Calculated properties

Formula; Symmetry; System; Functional; Calculated VBM–CBM gap [eV]; experimental value
intermetallic Nb5Ta; No. 189; -; r2SCAN-L; 0.00; -
Sr2CdO2I2; No. 12; using the Sr2ZnO2I2 cell parameters; RS-DDH; 4.75; -
wurtzite cadmium selenide; -; uniaxially strained by +2.4% along [1-100]; DD-r2SCANH; 1.85; unstrained CdSe (hexagonal, P63mc): band gap 1.8 eV
ZrTaSe2Te2; P-3m1; -; DFT (LDA); 0.00; -
Bi3SbTe6; No. 160; -; r2SCAN0; 1.46; -
AlInCl6 (aluminum indium chloride); No. 15; -; HSE06+D3(BJ); 5.13; -
Ca2Sn4Se3S3; P2/m; -; DFT-HSE06; 0.78; -
tantalum disilicide (TaSi2); No. 12; using the TaAs2 cell parameters; revTPSS; 0.00; unstrained TaSi2 (P6422): band gap 0 eV (a metal, no gap)
chalcopyrite BeSiN2; I-42d; -; DFT-r2SCAN; 4.21; -
Li2RhGa; F-43m; +2.4% biaxial strain in the (001) plane; DFT-HSE06; 0.00; -
BaLaS2F; No. 129; using the BaLaSe2F cell parameters; DFT-HSE06; 1.65; -
C6H6AlIO2; No. 2; pressure: 0.5 GPa; r2SCANh; 3.89; -